Calculations on Rh$_2$TiY [P4/mmm] with PET-OMat-S (machine-learned potential) yield a Hill shear modulus of 46.03 GPa, a Hill-averaged Young's modulus of 123.9 GPa, an elastic modulus C$_{11}$ of 209.5 GPa, an elastic modulus C$_{12}$ of 78.91 GPa, an elastic modulus C$_{13}$ of 103.2 GPa and an elastic modulus C$_{33}$ of 216.1 GPa. Calculations on BaNa$_2$P$_2$ [I4/mmm] with DFT (PBEsol) yield an elastic modulus C$_{44}$ of 27.05 GPa, an isotropic Poisson ratio (VRH) of 0.213, a longitudinal sound velocity v$_l$ (polycrystalline) of 4.709 km s⁻¹, a polycrystalline transverse sound velocity of 2.844 km s⁻¹ and a Debye temperature from elastic wave velocities of 323.2 K. Calculations on InNi$_2$ [Fd$\bar{3}$m] with PET-OMat-S (machine-learned potential) yield a volume per atom of 14.0 A^3/atom. In the lab, InNi2 (P63/mmc) shows a volume of 13.56 Å³/atom (diffraction). With WC, we obtain for Ga$_2$CaO$_4$ [Fd$\bar{3}$m] a volume per atom of 11.8 A^3/atom. Measurements on Ga2CaO4 (P21/c) find a volume of 13.29 Å³/atom (diffraction). Calculations on MgCa$_3$N [Pm$\bar{3}$m] with DFT (PBEsol) yield a B$_0$ of 45 GPa. Calculations on CdCaOSe [P6$_3$mc] with MACE-MPA-0+D3(BJ) (machine-learned potential) yield a lowest zone-centre optic mode frequency (negative when imaginary) of 42.28 cm^-1. Calculations on Al$_3$P$_2$As [P3m1] ((0001) plane strained biaxially by +0.75%) with PBEsol on HSE06 bands + spin-orbit coupling yield a directionally averaged electron mobility at room temperature of 487.9 cm²/(V s), an average electron mobility in the strained plane at room temperature of 508.6 cm²/(V s), an electron mobility perpendicular to the strained plane at room temperature of 446.6 cm²/(V s), a directionally averaged hole mobility at room temperature of 144.1 cm²/(V s), a μ$_p$ (∥ strained plane, avg., 300 K) of 202.0 cm²/(V s) and a 300 K hole mobility in the direction normal to the strained plane of 28.35 cm²/(V s). Calculations on Sn$_8$RhRu$_3$ [P422] with HSE06 hybrid DFT yield a density of states within about 0.4 eV of the Fermi energy of 0.397 states/eV per atom, a frequency of the highest optical mode at Γ in the computed cell of 243.1 cm^-1 and a ΔE$_{mix}$ vs. I4/mcm RuSn$_2$ and I4/mcm RhSn$_2$ of -3.024 meV atom⁻¹.